Formula & Symmetry & Case & lab value & Theory & Remark & Result \\
\hline
lead mercury sulfide (PbHgS$_{2}$) & P3m1, no. 156 & - & - & v2-sregTM & doubtful & hole eff. mass (directional harmonic avg.) 0.350 m_0 \\
HfW$_{3}$Se$_{7}$Te & P3m1, no. 156 & - & - & rVV10 & - & calculated energy band gap 0.0 eV \\
Mn-Al compound MnAl & Pm$\bar{3}$m, no. 221 & +2% biaxial strain in the (111) plane & unstrained MnAl (τ, P4/mmm): ordered moment 1.94 μB (for Mn) & LDA & - & density of states within about 0.2 eV of the Fermi energy 1.086 states/eV per atom; mean magnitude of the group velocity on the Fermi surface 2.598 10⁵ m/s; spin polarization P close to the Fermi level -82.46 %; maximum site-projected spin moment 1.788 μB; strain energy per atom 11.08 meV atom⁻¹; avg. in-plane stress (+ = tension) 7.140 GPa \\
zinc-blende InSb & F-43m & +2% uniaxial strain along [110] & unstrained InSb (F-43m): volume 33.85 Å³/atom (diffraction) & PET-OMAD-S+D3(BJ) (machine-learned potential) & - & volume per atom 34 Å^3/atom \\
iron zinc germanide (Fe$_{6}$ZnGe) & P4/mmm, no. 123 & +1.6% biaxial strain in the (001) plane, other dimensions held & - & r2SCAN & - & average nearest-neighbor distance 2.587 Å; smallest first-neighbour distance of germanium 2.595 Å; largest Ge–ligand distance in the first coordination shell 2.616 Å \\
HP3-SiS$_{2}$ & - & - & - & r2SCANh & - & calculated energy band gap 4.2 eV \\
MgAgAs-type ScAuSn & - & -1% uniaxial strain along [001] & - & HSEsol & - & calculated minimum direct energy gap 1.666 eV \\
Ta-W-Ru-Rh compound TaWRu$_{4}$Rh$_{2}$ & C2/m, no. 12 & - & - & r2SCAN & - & electron-phonon mass enhancement parameter λ 0.533; electron mean free path at 300 K 6.066 nm \\
ordered Mg$_{0.2}$Cd$_{0.4}$Hg$_{0.4}$Te & I$\bar{4}$m2, no. 119 & - & - & vdW-DF3-opt2 & - & enthalpy of formation -0.3 eV/atom \\
BaTiN2 & I-42d & at 5 GPa & - & PBEsol & - & total (electronic + ionic) dielectric constant 20 \\
Mg-Li compound MgLi$_{5}$ & P$\bar{6}$2m, no. 189 & - & - & SevenNet-0 (machine-learned potential) & - & volume per atom 20 Å^3/atom \\
Mn-Cu-Zn compound MnCuZn$_{6}$ & P4/mmm, no. 123 & +2% biaxial strain in the (001) plane & - & WC & - & net magnetic moment μ 0.4 μB per atom \\
Ti$_{4}$AlSiC$_{2}$ & P$\bar{6}$m2, no. 187 & - & - & PBEsol & - & volume per atom 13 Å^3/atom \\
ferroelectric LiNbO$_{3}$ & R3c, no. 161 & +3.6% shear strain between [0001] and [1-100] & unstrained LiNbO3 (R3c): smallest direct gap 4.12 eV (optical absorption) & HISS & - & calculated minimum direct energy gap 5.766 eV \\
ordered Hf$_{0.5}$Ti$_{0.25}$Zr$_{0.25}$N & P2/m, no. 10 & - & - & TM & - & calculated energy band gap 0.0 eV \\
Pb4SnSTe4 & R3m & - & - & PET-OMAD-S (machine-learned potential) & - & lowest Γ-point phonon frequency excluding acoustic modes (imaginary reported as negative) 30.86 cm^-1; κ$_{l}$,avg (300 K) 1.059 W/(m K); lattice thermal conductivity perpendicular to the c axis at 300 K 0.998 W/(m K); lattice thermal conductivity κ$_{L}$ along c at 300 K 1.180 W/(m K); direction-averaged lattice contribution to the thermal conductivity at 300 K with every element isotopically pure 1.060 W/(m K) \\